DFT results

| Compound | Symmetry | Case | Method | Theoretical E$_{g}$ [eV] | observed |
|---|---|---|---|---|---|
| tetragonal CdIn$_{2}$GeN$_{4}$ | I$\bar{4}$2m | - | HSE | 1.19 | - |
| CuGaAlO2(PO4) | Cc | - | HSE | 3.63 | - |
| Zr6Ta5C10O2 | P-3m1 | - | r²SCAN | 0.00 | - |
| rhombohedral MgHgTe$_{2}$ | R3m | - | HSEsol | 0.98 | - |
| monoclinic In$_{5}$O$_{5}$(OH)Cl$_{4}$ | P2$_{1}$/m | - | G0W0 with spin-orbit coupling | 2.62 | - |
| monoclinic Ni$_{7}$Ga$_{16}$CrS$_{32}$ | C2/m | - | HSE | 0.77 | - |
| cubic PtP$_{4}$F$_{12}$ | I$\bar{4}$3m | - | HSE | 6.40 | - |
| triclinic Cu$_{2}$Ga$_{3}$Al$_{3}$TeS$_{9}$ | P1 | - | HSE | 2.67 | - |
| Li3Ti3W5Os5Ir3Si8 | Amm2 | - | r²SCAN | 0.00 | - |
| kesterite Ag2ZnGeS4 | I-4 | - | HSE | 2.16 | Ag2ZnGeS4 (tetragonal, I-42m): band gap 2.5 eV |
| trigonal NaZr$_{6}$N$_{3}$S$_{6}$ | P$\bar{3}$1m | - | r²SCAN | 0.00 | - |
| tetragonal Th$_{2}$In$_{5}$Te$_{2}$ | I4/mmm | - | r2SCAN+rVV10 | 0.00 | - |
| monoclinic La$_{11}$AgTa$_{4}$O$_{28}$ | P2/m | - | r2SCANh | 1.57 | - |
| orthorhombic Cs$_{2}$NiAs$_{2}$ | Cmcm | - | HSE | 1.57 | - |
| orthorhombic Sr$_{2}$ScAlO$_{5}$ | Ima2 | - | HSE | 4.91 | - |
| trigonal BiTiRuO$_{6}$ | P312 | - | HSE | 1.35 | - |
| orthorhombic Cu$_{6}$TiSi$_{2}$S$_{9}$ | Imm2 | - | HSE | 1.47 | - |
| PbSb2O6-type SrSb2O6 | P-31m | start: r²SCAN | GW (G₀W₀@r2SCAN) | 5.68 | band gap 5.0 eV (powder, optical) |
| GaAsO4 | P21/c | - | HSE | 3.21 | - |
| cubic CrReO$_{6}$ | Fm$\bar{3}$m | - | r²SCAN | 0.00 | - |
| monoclinic gallium trichloride | P2$_{1}$/c | - | QSGW | 8.15 | - |
| tetragonal LaY$_{10}$AcN$_{12}$ | P4mm | - | r²SCAN | 0.28 | - |
| trigonal Zn$_{2}$In$_{2}$N$_{3}$ | P$\bar{3}$m1 | - | HSE | 0.00 | - |
| hexagonal Ca$_{3}$Sc$_{2}$Sn$_{3}$ | P6$_{3}$/mcm | - | r²SCAN | 0.00 | - |
| cubic Zr$_{5}$Cu$_{16}$Zn$_{3}$ | P$\bar{4}$3m | - | r²SCAN | 0.00 | - |
| trigonal B$_{2}$AsP | P3m1 | - | HSE | 1.68 | - |
| triclinic BeHf$_{4}$Zr$_{2}$Cl$_{12}$ | P$\bar{1}$ | - | r2SCAN+rVV10 | 1.20 | - |
| orthorhombic Rb$_{3}$Mg$_{2}$ZnAs$_{3}$ | Cmcm | - | HSE06+D3 | 1.37 | - |
| monoclinic HgCdP$_{4}$ | P2$_{1}$/c | start: r²SCAN | GW (G₀W₀@r2SCAN) | 1.08 | - |
| tetragonal Li$_{2}$Rh$_{2}$ZnAl$_{2}$Si | P$\bar{4}$m2 | - | HSE | 0.00 | - |
| triclinic MgMo$_{3}$Se$_{4}$ | P1 | - | r²SCAN | 1.26 | - |
| orthorhombic CaCdBe(SO$_{4}$)F$_{4}$ | Amm2 | - | HSE | 5.86 | - |